DFT results

Compound & Space group & Case & expt. & Method & Remark & Cell volume per atom [Å³/atom] \\
\hline
carbon dioxide (CO₂) & Pnma & - & CO2 (Pa-3): volume 14.82 Å³/atom (150 K, diffraction) & rVV10 & doubtful: two programs disagree under rVV10 & 13.7 \\
Cs₃Cl₂Br & P6̄m2 & ε_[0001] = +0.8%, uniaxial & - & DFT (LDA) & - & 40.0 \\
Mn3Pt4Ni & Cmmm & +2.4% uniaxial strain along [100] & - & MACE-MPA-0 (machine-learned potential) & - & 14.6 \\
scheelite-type NaO₄I & - & -0.5% (001) biaxial strain & unstrained NaO4I (I41/a): volume 14.18 Å³/atom (diffraction) & DFT (LDA) & - & 12.9 \\
Hg₃MgS₄ & Amm2 & - & - & DFT (PBEsol) & - & 24.7 \\
FePdPt2Ni4 & P-4m2 & - & - & EAM (force field) & - & 12.2 \\
V2MoGe2 & P4/mbm & - & - & DFT (r2SCAN) & - & 14.4 \\
In₃GaAs₂Sb₂ & Amm2 & -2% (010) biaxial strain & - & DFT (PBEsol) & - & 29.1 \\